DFT results

[r2SCAN] cubic BaRhSb [P2_13, #198]: net magnetic moment = 0.0 μB/atom
[r2SCAN] tetragonal Hf2CoH5 [I4cm, #108]: net magnetic moment = 0.1 μB/atom
[r²SCAN+rVV10] tetragonal SnBr2 [I4_1/amd, #141]: share of Sn s in the valence edge = 35 %
[PBEsol+DMFT at 600 K, paramagnetic] triclinic FeTi2VO7 [P-1, #2], double counting: following, kelvin: 600: gap of the paramagnet by DMFT = 0.6 eV
[r²SCAN+U] CdFeMo2O8 [I-4]: formation energy = -1.8 eV/atom
[r²SCAN+rVV10] cubic YOCl [P2_13, #198]: density = 4.33 g/cm³, energy above competing phases = 100 meV/atom, cohesive energy = 6.24 eV/atom
[r2SCAN] hexagonal TaCo3 [P6_3/mmc, #194]: volume = 12 Å³/atom; vs lab value: TaCo3 (Pm-3m): volume = 12.36 Å³/atom (diffraction)
[r²SCAN+rVV10] orthorhombic Cs2Se2 [Pbam, #55]: net magnetic moment = 0.0 μB/atom
[PBE0] orthorhombic CsSnBi [Imm2, #44]: volume = 44 Å³/atom
[r2SCAN] TiTa2C3 [P63/mmc]: density = 11.23 g/cm³, energy above competing phases = 82 meV/atom, cohesive energy = 8.01 eV/atom, states at Fermi level = 0.27 per eV per atom
[r²SCAN+rVV10] monoclinic CoNbTe2 [P2_1/c, #14]: calculated band gap = 0.0 eV
[r2SCAN] tetragonal Cu2FeSiS4 [P-4m2, #115]: formation energy = -0.4 eV/atom
[HSE06] tetragonal LiNbO3 [I4/m, #87]: calculated band gap = 5.8 eV; vs lab value: LiNbO3 (trigonal, R3c): band gap = 4.0 eV
[HSE06] ErNbO4 [C2/c] (remark: 4f levels left out): calculated band gap = 5.3 eV
[r²SCAN+rVV10] HgAu2Se2 [C2/c]: density = 9.68 g/cm³, energy above competing phases = 42 meV/atom, cohesive energy = 2.85 eV/atom
[r²SCAN+U+rVV10] hexagonal CsCoBr3 [P6_3/mmc, #194]: density = 4.70 g/cm³, energy above competing phases = -13 meV/atom